Simulation summary

AsBiCo2S2 (P2_1) by r2SCAN → calculated lowest direct band-gap energy E_dir 0.673 eV
GeInLiSe4 (I-4) by r2SCAN50 → calculated lowest direct band-gap energy E_dir 4.889 eV
CaCdO8Ti4 (Amm2) by HSE06 (remark: doubtful) → calculated lowest direct band-gap energy E_dir 1.057 eV
Mg6O8Sn (Fm-3m), ε_biax = +1.5% in the (001) plane by r2SCAN0 → calculated lowest direct band-gap energy E_dir 6.614 eV
ordered Hg0.75Mg0.25S (Amm2) by r2SCAN → calculated lowest direct band-gap energy E_dir 0.514 eV
C8H10 (Pbca), ε_biax = -1.5% in the (100) plane by HSEsol → calculated lowest direct band-gap energy E_dir 7.018 eV
CaGe2O5 (P-1), 12 GPa by DD-RSH-CAM → calculated lowest direct band-gap energy E_dir 7.088 eV
Au2S3SiTeZn (Cm) by r2SCAN → calculated lowest direct band-gap energy E_dir 0.743 eV
β-PbO (Pbcm) by CAM-B3LYP → calculated lowest direct band-gap energy E_dir 6.341 eV [experiment: PbO (P4/nmm): smallest direct gap 2.84 eV (300 K, optical absorption)]
Bi2O4Pb (C2/m) by HISS → calculated lowest direct band-gap energy E_dir 2.654 eV, hole effective mass mh* harmonically averaged over directions 0.716 m0
HgMgTe6Zn4 (P3m1) by DD-r2SCANH → calculated lowest direct band-gap energy E_dir 1.458 eV
lead metatantalate (P4/mmm) by r2SCAN0 → calculated lowest direct band-gap energy E_dir 4.904 eV
molybdic oxide-II (P2_1/m), ε_biax = -1% in the (001) plane by M06 → calculated lowest direct band-gap energy E_dir 4.898 eV, median photon energy of the optical transitions 8.204 eV [experiment: MoO3 (orthorhombic alpha-MoO3, Pnma): smallest direct gap 3.2 eV (nanostructure, diffuse reflectance spectroscopy)]
ordered SrZr0.5Ti0.5N2 (P4mm) by r2SCANh → calculated lowest direct band-gap energy E_dir 1.940 eV
H6K2Pd (Fm-3m) by WC → calculated lowest direct band-gap energy E_dir 3.492 eV
KLiO2Zn (C2/m), under uniaxial strain of +3.6% in the [001] direction, other dimensions fixed by HSE06 → calculated lowest direct band-gap energy E_dir 3.800 eV
ordered PtS1.5Te0.5 (P-1), 1 GPa by r2SCAN (remark: doubtful: it relaxed to a cell whose proportions differ from the given one's by over 8%) → calculated lowest direct band-gap energy E_dir 0.504 eV
tin monocarbide (R3m) by HSE06 → calculated lowest direct band-gap energy E_dir 1.641 eV
anti-K2NiF4-type As2Ca4O, ε_biax = +1.5% in the (100) plane by vdW-DF-cx → calculated lowest direct band-gap energy E_dir 1.442 eV
AgLi3Sc4Se8 (P-3m1) by HSE12s → calculated lowest direct band-gap energy E_dir 1.661 eV
chalcopyrite zinc germanium diarsenide, uniaxial strain ∥ [100]: +2.4% by HSE06 → calculated lowest direct band-gap energy E_dir 0.907 eV, strain energy Es 3.179 meV atom⁻¹, uniaxial stress σ (positive in tension) 1.946 GPa [experiment: unstrained ZnGeAs2 (chalcopyrite, I-42d): band gap 1.16 eV]
LaO12Sb2Sn2Y (P31m), under biaxial strain of +2.25% in the (0001) plane, other dimensions fixed by r2SCAN0 → calculated lowest direct band-gap energy E_dir 4.422 eV
chalcopyrite zinc tin diphosphide, ε_biax = -1% in the (001) plane by B3LYP → calculated lowest direct band-gap energy E_dir 1.956 eV, median photon energy of the optical transitions 5.121 eV [experiment: ZnSnP2 (chalcopyrite, I-42d): band gap 1.45 eV (300 K, direct, undoped)]
dibarium trisilicate (P2_1) by GW (G₀W₀@PBEsol) → calculated lowest direct band-gap energy E_dir 6.726 eV